Simulation summary

Ti4SiCN in Cmc21, no. 36
functional: DFT (PBEsol)
atomic volume: 12.1 A^3/atom

Al2CoS4 in I41/amd, no. 141, Al-site Hg (HgAl), 1 in every 8 substituted
functional: DFT-LDA
remark: not the ground state; doubtful: the moment doesn't fit the electron count, so bands are partly filled on this k-mesh
M_tot per cell: 11.21 Bohr magnetons
largest local spin magnetic moment μ_spin: 2.041 Bohr magnetons

NiPt5GeSi2 (100) in I-4m2, no. 119, 7.8 Å slab
functional: DFT (PBEsol)
remark: doubtful
density of states within about 0.2 eV of the Fermi energy: 0.442 states/eV per atom

Ag2ZnSnS4 in I-42m, Pd substituting for Sn, 1 in 4
functional: DFT (PBEsol)
remark: doubtful
M_tot per cell: 0.306 Bohr magnetons
largest local spin magnetic moment μ_spin: 0.028 Bohr magnetons

ZnCu2O4 in R3m, no. 160, Zn-site Ga (GaZn) (6-fold site), 1 in every 4 substituted
functional: r2SCAN meta-GGA
lattice parameter a: 5.861 Å
length of lattice vector c: 14.25 Å
average distance from the dopant site to its 6 nearest neighbors: 1.979 Å
relative variation of the volume per atom: -0.298 %

FeCoNiAl in F-43m, Ru substituting for Co, 1 in 8
functional: DFT (PBEsol)
substitution energy: 0.20 eV

strontium orthostannate (Sr2SnO4) in Cmce, no. 64, Sn-site Ge (GeSn), 1 in every 4 substituted
functional: HSE06 hybrid DFT
calculated largest gap near EF: 4.601 eV
calculated electronic gap between occupied and empty levels: 4.601 eV
measured: undoped Sr2SnO4 (Cmce): optical gap = 4.6 eV (roughly, at an unstated temperature, by optical absorption)

CuHf2Ge2 (010) in C2/m, no. 12, 3.8 Å slab
functional: r2SCAN meta-GGA
WF: 4.44 eV

Sc2Mg3SiO8 in Cm, no. 8, Mg-site Bi (BiMg) (site 1 of 3), 1 in every 6 substituted
functional: r2SCAN meta-GGA
substitution energy: 6.42 eV

Sr3SeTe2 (001) in Immm, no. 71, 13.8 Å slab
functional: AM05
ionisation energy: 4.07 eV

Zn3ScMg (001) in Cmcm, no. 63, 4.3 Å slab
functional: HSE06 hybrid DFT
WF: 3.88 eV

ZnCuBa2O4 in P4/mmm, no. 123, neutral H interstitial defect (H_{i}), 32-site supercell, all Δμ = 0 relative to the elemental phases
functional: SevenNet-l3i5 (machine-learned potential)
defect formation enthalpy ΔHf: 0.71 eV

magnesium cyanamide (MgCN2) in R-3m, no. 166
functional: r2SCAN+rVV10
calculated direct band gap: 5.141 eV

ordered W0.75Mo0.25N in Pmn21, no. 31, neutral vacancy on the N sublattice (VN) (next to 1 Mo and 5 W), supercell of 32 atoms
functional: r2SCAN meta-GGA
average displacement of first-nearest-neighbor atoms away from the defect site: -0.029 Å
displacement d_max of the most displaced host atom: 0.070 Å

Zn4Pt2Sr (100) in P42/mnm, no. 136, 11.5 Å slab
functional: HISS
WF: 3.93 eV

ordered NbAs0.375P0.625 in Cmm2, no. 35
functional: HSEsol
density of states within about 0.4 eV of the Fermi energy: 0.159 states/eV per atom

RuSn4 in Ccce
functional: r2SCAN meta-GGA
remark: doubtful: this method may have relaxed the cell to another structure than the given one
atomic volume: 24.1 A^3/atom

MnCaF6 (010) in C2/m, no. 12, 8.6 Å slab
functional: DFT-LDA
largest local spin magnetic moment μ_spin: 2.778 Bohr magnetons

ScCoFeGe2 in I-4m2, Zn substituting for Fe, 1 in 5
functional: r2SCAN meta-GGA
lattice parameter a: 3.875 Å
length of lattice vector c: 9.889 Å
average distance from the dopant site to its 4 nearest neighbors: 2.413 Å
relative variation of the volume per atom: 1.262 %

Ir2LaGeSi (100) in I4mm, no. 107, 8.3 Å slab
functional: HSE06 hybrid DFT
WF: 4.09 eV

VO2 in C2/m
functional: DFT (PBEsol)
atomic volume: 10.1 A^3/atom
measured: VO2 (P21/c): volume = 9.84 Å³/atom (diffraction)

Hf4CN3 in P4/mmm, (110) surface, 6.8 Å film
functional: r2SCAN+D3(BJ)+SOC
remark: doubtful
WF: 2.36 eV

lanthanum monosilicide (LaSi) in Cmcm, no. 63
functional: r2SCAN meta-GGA
E_form: -0.81 eV atom⁻¹
measured: LaSi (Pnma): formation enthalpy = -130 kJ/mol (298 K)

gadolinium pyrosilicate (Gd2Si2O7) in P21/c, no. 14, neutral vacancy on the O sublattice (VO) (site 4 of 4), supercell of 44 atoms
functional: DFT (PBEsol)
M_tot per cell: 56 Bohr magnetons
largest local spin magnetic moment μ_spin: 6.861 Bohr magnetons

Ni4SrP2 (001) in P42/mnm, no. 136, 3.5 Å slab
functional: vdW-DF-cx
remark: doubtful: it includes the strain energy of another functional's geometry
surface energy γ: 1.72 J/m^2

ordered Hg0.4Mg0.6S0.2Te0.1Se0.7 in Pm, no. 6
functional: DFT (PBEsol)
calculated bandgap: 0.00 eV

NiMnCo6Fe8 in Fmmm, no. 69
functional: MACE-MPA-0 (machine-learned potential)
E_form: -0.01 eV atom⁻¹

ULiN2 (001) in I41/amd, no. 141, 8.3 Å slab
functional: r2SCAN meta-GGA
largest local spin magnetic moment μ_spin: 1.087 Bohr magnetons

ZnBe3Te4 in P-43m, no. 215, Te-site Sb (SbTe), 1 in every 32 substituted
functional: r2SCAN meta-GGA
calculated largest gap near EF: 2.026 eV
calculated electronic gap between occupied and empty levels: 0.000 eV

CoMn (100) in Pmma, no. 51, 11.6 Å slab
functional: r2SCAN meta-GGA
surface energy γ: 3.21 J/m^2

ordered In0.5Ga0.5Se0.875Te0.125 in Pm, no. 6, neutral Ga on the In site (GaIn) (site 1 of 4), 32-site supercell, all Δμ = 0 relative to the elemental phases
functional: rVV10
defect formation enthalpy ΔHf: -0.20 eV

LaMg2Si2 in I4/mmm, no. 139, Si-site As (AsSi), 6.25% As-doped
functional: SG4
density of states within about 0.4 eV of the Fermi energy: 0.419 states/eV per atom